Computed values

At the HSE06 level, PdK2CsF5 [P4/mbm] shows a computed min. direct gap of 4.67 eV.
According to r2SCAN0, SrCrZr7O16 [P1] has a computed min. direct gap of 5.30 eV, a crystallographic density Dx of 5.49 g/cm^3 and an energy above the convex hull of competing phases of 56 meV per atom.
According to HSE06, GaAlN2 [P3m1] has a computed min. direct gap of 4.25 eV and a computed band gap with SOC of 4.24 eV.
According to HSE06, SnHgAg2TeSe3 [Cm] has a computed min. direct gap of 0.28 eV and a computed band gap with SOC of 0.21 eV.
At the r2SCAN+U+rVV10 level, CaSc2O4 [Fd-3m] (no spin) shows a computed min. direct gap of 4.54 eV.
According to HSE06, SnPOF7 [Pbca] has a computed min. direct gap of 7.03 eV.
At the HSE06 level, monoclinic zirconium(IV) molybdate [C2/c] shows a computed min. direct gap of 4.46 eV.
At the HSE06 level, columbite-type cadmium metavanadate shows a computed min. direct gap of 3.72 eV.
At the HSE06 level, Rb7NbAs4 [Pmn21] shows a computed min. direct gap of 1.67 eV. Measurements on it find a band gap of 1.8 eV.
At the HSE06 level, GaBF4 [I-42m] shows a computed min. direct gap of 6.23 eV.
At the HSE06 level, Ag16CuCd8Si7O32 [P1] shows a computed min. direct gap of 1.05 eV.
At the HSE06 level, ZnSrOTe [P63mc] shows a computed min. direct gap of 2.96 eV and a computed band gap with SOC of 2.67 eV.
At the HSE06 level, MgKSb [P4/nmm] shows a computed min. direct gap of 1.90 eV and a computed band gap with SOC of 1.68 eV.
At the HSE06 level, Bi4MgTe7 [P-3m1] shows a computed min. direct gap of 0.84 eV and a computed band gap with SOC of 0.12 eV.
At the HSE06 level, KNbO3 [R-3] shows a computed min. direct gap of 5.66 eV, a computed band gap with SOC of 5.56 eV, a crystallographic density Dx of 3.93 g/cm^3 and an energy above the convex hull of competing phases of -56 meV per atom. As measured, KNbO3 (orthorhombic, Amm2) has a density of 4.617 g/cm³.